Crystal; Symmetry; System; experimental value; Functional; Remark; Result
triclinic ordered ZnSn0.5Si0.25Ge0.25N2; P1, #1; under biaxial strain of -3% in the (001) plane, other dimensions fixed; -; SevenNet-0 (machine-learned potential); -; "E(ε) − E(0) 26.96 meV atom⁻¹; avg. in-plane stress (+ = tension) -12.24 GPa"
cubic BeTe; F-43m, #216; -; -; GLLB-SC; -; hole conductivity effective mass (directional harmonic mean) 0.300 mₑ
trigonal Pb2CoSe2Te; P3m1, #156; -; -; MACE-MPA-0 (machine-learned potential); without LO-TO splitting; top zone-centre optical mode 178 1/cm
trigonal ordered AuGaS0.25Se1.75; P3m1, #156; -; -; MACE-MPA-0 (machine-learned potential); doubtful: it includes the strain energy of another functional's geometry; formation enthalpy -0.12 eV atom⁻¹
orthorhombic BAlAsSb; Pmm2, #25; -; -; GGA-PBEsol; -; lowest zone-centre optic mode frequency (negative when imaginary) 74.62 1/cm
α2-Ti3Al; -; biaxial ε∥ = -2.25%, (0001) plane; -; EAM (force field); -; lowest zone-centre optic mode frequency (negative when imaginary) 129.0 1/cm
antifluorite Mg2Sn; -; pressurized to 3 GPa; -; GGA-PBE; -; lowest zone-centre optic mode frequency (negative when imaginary) 205.6 1/cm
orthorhombic GaVO4; Cmmm, #65; -; -; GGA-PBE; -; cell volume per atom 10.3 Å³ per atom
orthorhombic PtCuGe2; Pnnm, #58; -; -; GGA-PBEsol; -; average DOS within approximately ±0.2 eV of the Fermi level 0.338 states/eV per atom
rhombohedral Sr4PtO6; R-3c, #167; [1-100] axis strained uniaxially by +2%; unstrained Sr4PtO6 (K4CdCl6 type, R-3c): a = 9.74, c = 11.9 Å (X-ray diffraction); GGA-PBEsol; -; "a-axis length 9.825 Å; c-axis lattice parameter 11.82 Å; crystal density 6.561 g/cm^3; mean NN distance 2.237 Å; shortest Sr–neighbor distance in the first coordination shell 2.447 Å; maximum first-shell bond length around strontium 2.826 Å"
trigonal YScAlN3; P3m1, #156; -; -; PET-MAD-S 1.6 (machine-learned potential); without LO-TO splitting; top zone-centre optical mode 705 1/cm
orthorhombic Pd3Nb2S8; Pbam, #55; -; -; GGA-PBEsol; -; calculated VBM–CBM gap 0.64 eV
orthorhombic BaFe2As4; Fddd, #70; -; -; GGA-PBE; -; cell volume per atom 21.6 Å³ per atom
monoclinic Si2CO6; C2, #5; [010] axis strained uniaxially by -2.4%; -; GW (G0W0@PBE); -; calculated smallest valence-to-conduction band gap at the same k-point 9.687 eV
monoclinic CoNi3Cu2Sn2; Pm, #6; biaxial ε∥ = +1.6%, (010) plane; -; GGA-PBEsol; -; "average DOS within approximately ±0.2 eV of the Fermi level 0.730 states/eV per atom; spin polarisation of the electronic states near the Fermi level -14.14 %; E(ε) − E(0) 5.021 meV atom⁻¹; avg. in-plane stress (+ = tension) 3.855 GPa"
In2SbAs; P-4m2; -; -; GGA-PBE; without LO-TO splitting; top zone-centre optical mode 186 1/cm
monoclinic InTaAs2Cl2; Pm, #6; biaxial ε∥ = -1.6%, (001) plane; -; PBE+D3(BJ); -; cell volume per atom 25.0 Å³ per atom
trigonal ordered Hf0.5Ti0.5O2; P-3m1, #164; -; -; r²SCAN; -; me* 1.21 mₑ
orthorhombic In2Ga3TiSb6; Pmm2, #25; -; -; GGA-PBE; -; formation enthalpy -0.08 eV atom⁻¹
trigonal Cu2CdSiO4; P-3m1, #164; -; -; MACE-MPA-0 (machine-learned potential); -; bulk modulus B0 114 GPa
TmZrSb; I4/mmm; +2.4% uniaxial strain along [110]; -; PET-OMat-S (machine-learned potential); -; "E(ε) − E(0) 5.024 meV atom⁻¹; longitudinal stress in uniaxial tension (+) or compression (−) 2.642 GPa"
orthorhombic Al3As2Sb; Imm2, #44; -; -; GGA-PBE; doubtful: it includes the strain energy of another functional's geometry; formation enthalpy -0.36 eV atom⁻¹
YAlN2; P3m1; -0.8% biaxial strain in the (0001) plane; -; GGA-PBEsol; -; me* 0.31 mₑ
VAsO5; P-1; +2% biaxial strain in the (001) plane; -; PBE+D3(BJ); -; "E(ε) − E(0) 4.435 meV atom⁻¹; avg. in-plane stress (+ = tension) 2.536 GPa"
Pb3TiZr2O9; Cmmm; -; -; r²SCAN; doubtful; me* 0.72 mₑ
monoclinic In3Ga2AlN6; Cm, #8; [001] axis strained uniaxially by +0.5%; -; GFN1-xTB (tight binding); -; "E(ε) − E(0) 0.097 meV atom⁻¹; longitudinal stress in uniaxial tension (+) or compression (−) 0.435 GPa"
monoclinic Mg5Zn2O7; C2/m, #12; -; -; HSEsol; -; calculated VBM–CBM gap 4.75 eV
L10 PdZn; P4/mmm; +2% uniaxial strain along [100]; unstrained PdZn (P4/mmm): volume 14.06 Å³/atom (diffraction); r²SCAN; -; cell volume per atom 14.1 Å³ per atom
trigonal ReRu; P3m1, #156; -; -; r²SCAN; -; average DOS within approximately ±0.2 eV of the Fermi level 0.717 states/eV per atom
orthorhombic LaFeNi8Ge4; Fmm2, #42; -; -; GGA-PBE; -; net magnetic moment μ 0.16 Bohr magnetons per atom
Ba2TiPbO6; Amm2; -3% uniaxial strain along [100]; -; MACE-MPA-0+D3(BJ) (machine-learned potential); -; "E(ε) − E(0) 7.037 meV atom⁻¹; longitudinal stress in uniaxial tension (+) or compression (−) -4.988 GPa"
2H-BaMnO3; P63/mmc, #194; biaxial ε∥ = -2%, (10-10) plane; unstrained BaMnO3 (P63/mmc): volume 13.54 Å³/atom (diffraction); GGA-PBEsol; not the ground state; cell volume per atom 13.1 Å³ per atom